Computed values

formula; symmetry; system; functional; remark; work function [eV]; measured
V₂WSi₆; C222, no. 21; (001) surface, film thickness 19.1 Å; OFR2; -; 4.1; -
orthorhombic tungsten ditelluride; -; 2D sheet, 2L; r2SCAN; -; 4.6; WTe2 (Pmn21): work function 4.9 eV ((001) face, laser ARPES)
YbAg₂Si₂; I4/mmm, no. 139; (100) surface, film thickness 6.2 Å; HISS; doubtful; 4.1; -
Hf₃Ti₂In; Cmmm, no. 65; (010) surface, film thickness 6.6 Å; SOGGA; -; 3.9; -
Hf2AlC MAX phase; P63/mmc; (11-20) surface, 6.5 Å film; PBEsol; -; 3.3; -
ordered InTe₀.₅Se₀.₅; R3̄m, no. 166; (112̄0) surface, film thickness 6.4 Å; GAM; -; 4.5; -
SrAuBi₂; P4/nmm, no. 129; (100) surface, film thickness 7.1 Å; vdW-DF3-opt1; -; 3.6; -
BaMg₂AgSi; I4mm, no. 107; (100) surface, film thickness 6.8 Å; HSE06; -; 3.4; -
UFeAs₂; P4/nmm, no. 129; (100) surface, film thickness 3.9 Å; LDA; doubtful; 4.7; -
CoO2; -; sheet; r2SCAN; -; 8.0; -
TaSnPtS₆; Cm, no. 8; 2D sheet, 1-layer slab; HSEsol; doubtful; 5.4; -
TaNb₂W₂Mo; -; film with its surfaces parallel to the (100) planes, around 10 Å in thickness, indices relative to the ordered structure's axes, outermost Mo exchanged for Co; BLYP; -; 2.9; -
CoTi2S4; C2/m; (100) surface, 11.0 Å film; r2SCAN; doubtful; 3.3; -
Cu3Au-type TiPt₃; -; (311) surface, film thickness 7.1 Å; PBEsol; -; 5.0; TiPt3 (Pm-3m): work function 5.02 eV (single crystal, (111) face, ultraviolet photoelectron spectroscopy)
ordered Hf₀.₅Ti₀.₅Si₂; Pmma, no. 51; (100) surface, film thickness 9.0 Å; HSE06; -; 4.5; -
IrCu; -; film with its surfaces parallel to the (100) planes, approximately 11 Å thick, {111} in cubic notation, with platinum replacing the outermost copper; LDA; -; 5.7; -
TiMo3; Cmmm; (010) surface, 6.7 Å film; r2SCAN; -; 4.7; -
RuIr₂Co; I4/mmm, no. 139; (100) surface, film thickness 5.6 Å; HSE06; doubtful; 5.0; -
Sr₂Pt₂Al₃; C2/m, no. 12; (100) surface, film thickness 14.6 Å; HSE06; -; 3.0; -
MgLaPd2Zn; I-4m2; (100) surface, 6.0 Å film; HSE06; doubtful; 3.6; -
MgMn2O8; -; W substituting for Mn in a sheet, 1 in 6; mTASK; doubtful: the run may have ended in a false, metastable or unconverged electronic or spin state; 8.6; -
La3Ag2Al4; -; (001) film, about 8 Å thick (on the ordered crystal's own axes), with In for the outermost Al; HSE12s; -; 3.6; -
Nb₄CrN₅; I4/m, no. 87; (100) surface, film thickness 10.3 Å; r2SCAN; -; 3.1; -
O3-sodium titanium disulfide; -; (112̄0) surface, film thickness 6.9 Å; BEEF-vdW; -; 4.0; -
Ti₂Ni₃Cu₃; R32, no. 155; (101̄0) surface, film thickness 9.8 Å; PBEsol; -; 4.4; -
ZrAgAl; Cmcm, no. 63; (100) surface, film thickness 9.3 Å; r2SCAN-L; -; 3.6; -
TiPd; -; film with its surfaces parallel to the (100) planes, about 11 Å thick, with platinum in place of the outermost palladium; LDA; -; 4.4; -
Pt₄Pd₅Zn₄; I4/m, no. 87; (110) surface, film thickness 20.5 Å; PBEsol; -; 5.0; -
FeCo₄Ge; C2/m, no. 12; (100) surface, film thickness 14.9 Å; PBEsol; -; 4.4; -
Cs2Ga3; I4/mmm; (101) surface, 11.6 Å film; PBEsol; -; 1.5; -
CaMgIn; Pnma, no. 62; (100) surface, film thickness 7.7 Å; r2SCAN; -; 3.0; -
TaIrRh; P63/mmc; (10-10) surface, 15.2 Å film; PBEsol; -; 4.0; -